{"formula": "Bi2 O7 Te2", "sg": "C2/m", "case": "under uniaxial strain of +1% in the [100] direction", "xc": "r²SCAN", "computed band gap [eV]": 3.01}
{"formula": "S2 Sb2 Te1", "sg": "R3̄m", "xc": "PBEsol+D3", "computed band gap [eV]": 0.32}
{"formula": "BSe", "sg": "Fmm2", "xc": "r²SCANh", "computed band gap [eV]": 2.83}
{"formula": "Al1 In3 P4", "sg": "I4̄2m", "experimental value": "Al1 In3 P4 (alloy, P63mc): band gap = 2.05 eV (nanostructure, 300 K, cathodoluminescence)", "xc": "revPBE0", "computed band gap [eV]": 2.69}
{"formula": "MgHfPtZn", "sg": "F-43m", "case": "+1.5% biaxial strain in the (001) plane", "xc": "HSE", "computed band gap [eV]": 0.00}
{"formula": "Cd1 Mg1 O2", "sg": "I4̄2d", "xc": "HSE", "computed band gap [eV]": 2.65}
{"formula": "Ni1 Si1 Y1", "sg": "P4/nmm", "xc": "HSE", "computed band gap [eV]": 0.00}
{"formula": "As2 B4 P1 Sb1", "sg": "R3m", "case": "+1% (112̄0) biaxial strain", "xc": "MS2", "computed band gap [eV]": 0.69}
{"formula": "chalcopyrite ZnSnN₂", "xc": "B1WC", "computed band gap [eV]": 1.07}
{"formula": "K2 Li2 O4 Th1", "sg": "C2/m", "xc": "HSE", "computed band gap [eV]": 4.54}
{"formula": "S4 Te2 Zr3", "sg": "P3̄m1", "case": "at a pressure of 6 GPa", "xc": "HSE", "computed band gap [eV]": 0.00}
{"formula": "As2 In7 P5", "sg": "R3m", "xc": "HSE", "computed band gap [eV]": 0.87}